First-principles data

compound; space group; system; theory; remark; volume [Å³/atom]; experiment
Cu₃AsS₄; P4̄3m, No. 215; at 0.5 GPa; hybrid DFT (HSE06); -; 18.3; Cu3AsS4 (Pmn21) at ambient pressure: volume = 18.27 Å³/atom (diffraction)
CdTe (cadmium(II) telluride); -; at 2 GPa; DFT (PBEsol); -; 32.8; CdTe (F-43m) at ambient pressure: volume = 34.01 Å³/atom (diffraction)
ZrSc3Ag4Ga4; C2/m; -; DFT (PBEsol); -; 17.9; -
WGa; Cmcm, No. 63; -; DFT (r2SCAN); -; 15.1; -
PbMg₄SeTe₄; I4/mmm, No. 139; -; LAK; -; 28.0; -
ScBiAs2Se4Te2; Cm; -; r2SCAN+D3(BJ); -; 27.0; -
Hf₂Si₂SeS; P4mm, No. 99; -; r2SCANh; -; 17.2; -
tetragonal lead titanium oxide; P4mm, No. 99; -1% uniaxial strain along [100]; PET-OMAD-S (machine-learned potential); -; 12.7; unstrained PbTiO3 (P4mm): volume = 12.67 Å³/atom (158 K, diffraction)
LiCd₂InSe₄; I4̄2m, No. 121; -; N12; -; 27.2; -
Zr₃Cu₄Ge₂; P6̄2m, No. 189; -; MS-B86bl; -; 15.7; -
Cs2HfF6; Fm-3m; -; DFT (LDA); -; 18.7; Cs2HfF6 (P-3m1): volume = 19.65 Å³/atom (diffraction)
Ag₂InGaSe₂Te₂; C2, No. 5; +2% biaxial strain in the (001) plane; DFT (r2SCAN); -; 30.0; -
Ti₂AlCu; P4/mmm, No. 123; -; EAM (force field); doubtful: it relaxed to a cell whose proportions differ from the given one's by over 8%; 16.1; -
MoMnAl; I4mm, No. 107; -; TM; -; 13.3; -
hexagonal diamond Si; P63/mmc; -; DFT (r2SCAN); -; 20.1; Si (Fd-3m): volume = 20.02 Å³/atom (298 K, diffraction)
Pb₃SnSTe₃; R3m, No. 160; -2% uniaxial strain along [0001]; DFT (PBEsol); -; 30.6; -
Sr₂Zn₄AlInSi₂; C2, No. 5; -; hybrid DFT (HSE06); -; 20.8; -
Ta₇Mo; Cmmm, No. 65; -1.6% biaxial strain in the (010) plane; optPBE-vdW; -; 17.8; -
SiSSe; Cmmm; at 4 GPa; PET-MAD-S 1.6+D3(BJ) (machine-learned potential); -; 21.2; -
HfNbSi₂C₄; P3m1, No. 156; -1.5% biaxial strain in the (0001) plane; optB88-vdW; -; 12.6; -
CaMgAg2Zn; F222; -; BEEF-vdW; -; 22.9; -
MoSi2-type Au₂Al; -; +0.5% biaxial strain in the (001) plane; MACE-MPA-0 (machine-learned potential); -; 17.0; -
InGaZnO₄ (indium gallium zinc oxide); R3m, No. 160; +1% biaxial strain in the (0001) plane; PET-OMat-S (machine-learned potential); -; 12.3; -
ZrAgAl2; P4/mmm; -; DFT (LDA); -; 16.8; -
orthorhombic digallium triselenide; Imm2, No. 44; -; DFT (r2SCAN); -; 25.3; Ga2Se3 (Cc): volume = 24.56 Å³/atom (diffraction)
MgHg2Zn2O5; R3m; -; r2SCANh; -; 13.6; -
HgMg₃S₂Te₂; R3m, No. 160; -; r2SCAN+rVV10; -; 28.0; -
Sc₂Rh₄CuPtB₂; I4/mmm, No. 139; -; DFT (LDA); -; 13.3; -
SnGe₂As₃; Cm, No. 8; -; optB88-vdW; -; 26.3; -
ScRhPt₂; P4/mmm, No. 123; +1% uniaxial strain along [100]; DFT (PBEsol); -; 15.1; -
Cd₂STe; R3m, No. 160; -; AM05; -; 29.2; -
CsLi2Bi; Pmmn; -; DFT (r2SCAN); -; 33.8; -